DFT results

r2SCAN meta-GGA run on ReSi18(NH)9(NH2)N20 (P1) finished: magnetization M = 0.0 Bohr magnetons per atom
r2SCAN meta-GGA run on lithium nitride Li5N (P42/mnm) (remark: the magnetic order is undecided) finished: magnetization M = 0.1 Bohr magnetons per atom
HSE06 hybrid DFT run on Ruddlesden–Popper O7Sr3V2 (I4/mmm) finished: magnetization M = 0.0 Bohr magnetons per atom
r2SCAN+rVV10 run on GeWO5 (P212121) finished: magnetization M = 0.0 Bohr magnetons per atom
r2SCAN+rVV10 run on W-Bi compound WBi3 (P3m1) finished: magnetization M = 0.0 Bohr magnetons per atom
r2SCAN+rVV10 run on AlN4PZn2 (Pc) finished: magnetization M = 0.0 Bohr magnetons per atom
r2SCAN meta-GGA run on manganese aluminum silicide Mn5Al2Si3 (P21) finished: magnetization M = 1.2 Bohr magnetons per atom
r2SCAN+U run on monoclinic double perovskite Lu2MnNiO6 finished: magnetization M = 0.5 Bohr magnetons per atom [lab value: saturation moment per atom 0.52 μB (2.5 K, magnetometry)]
r2SCAN meta-GGA run on orthorhombic Ba2O4Si finished: magnetization M = 0.0 Bohr magnetons per atom
r2SCAN meta-GGA run on Sr-Mg-In compound SrMg3In (P63/mmc) finished: magnetization M = 0.0 Bohr magnetons per atom
DFT (PBEsol) run on V4ZnGa3 (P-4m2) finished: magnetization M = 0.0 Bohr magnetons per atom
r2SCAN meta-GGA run on Ti24W32C39 (R3m) finished: magnetization M = 0.0 Bohr magnetons per atom
r2SCAN+rVV10 run on Al2SnAs2 (I41md) finished: magnetization M = 0.0 Bohr magnetons per atom
r2SCAN+U run on Co2InAlO6 (R3) finished: magnetization M = 0.0 Bohr magnetons per atom
r2SCAN meta-GGA run on manganese aluminum silicide MnAlSi2 (Cmc21) finished: magnetization M = 0.0 Bohr magnetons per atom
r2SCAN meta-GGA run on Mg3Mn2N4 (Pmmn) finished: magnetization M = 0.0 Bohr magnetons per atom
r2SCAN+rVV10 run on FIrS (P61) finished: magnetization M = 0.0 Bohr magnetons per atom
r2SCAN+rVV10 run on aluminum tin tantalum oxide AlSnTaO6 (Pbcn) finished: magnetization M = 0.0 Bohr magnetons per atom
r2SCAN meta-GGA run on Sc-Mg-Co compound Sc2Mg3Co3 (P-3m1) (remark: the magnetic order is undecided) finished: magnetization M = 0.4 Bohr magnetons per atom
r2SCAN meta-GGA run on indium carbide In4C (P2/c) finished: magnetization M = 0.0 Bohr magnetons per atom
r2SCAN+U run on copper gallium oxide CuGa2O4 (I41/amd) finished: magnetization M = 0.0 Bohr magnetons per atom
r2SCAN+U run on copper iron fluoride Cu2FeF6 (C2/c) finished: magnetization M = 0.1 Bohr magnetons per atom
r2SCAN+U run on B2CoCuO5 (C2/c) finished: magnetization M = 0.0 Bohr magnetons per atom
r2SCAN+rVV10 run on Al3CO2 (R-3m) (remark: the magnetic order is undecided) finished: magnetization M = 0.1 Bohr magnetons per atom
r2SCAN meta-GGA run on magnesium platinum molybdenum oxide MgPtMoO6 (I41/amd) finished: magnetization M = 0.0 Bohr magnetons per atom
r2SCAN meta-GGA run on La2PtGe2 (P4/mbm) finished: magnetization M = 0.0 Bohr magnetons per atom
r2SCAN meta-GGA run on Mn2IrPd2 (Cmmm) (remark: the magnetic order is undecided) finished: magnetization M = 0.1 Bohr magnetons per atom
r2SCAN+rVV10 run on AlIrMgNaO6 (P312) (remark: the magnetic order is undecided) finished: magnetization M = 0.0 Bohr magnetons per atom
r2SCAN meta-GGA run on palladium carbide Pd3C2 (P-31m) (remark: the magnetic order is undecided) finished: magnetization M = 0.3 Bohr magnetons per atom
r2SCAN meta-GGA run on CMnN2Th2 (Immm) finished: magnetization M = 0.0 Bohr magnetons per atom
r2SCAN meta-GGA run on Sc-Re compound Sc2Re (R-3m) finished: magnetization M = 0.3 Bohr magnetons per atom
r2SCAN meta-GGA run on Ti-Nb-Mn compound Ti3Nb2Mn5 (R3m) finished: magnetization M = 0.0 Bohr magnetons per atom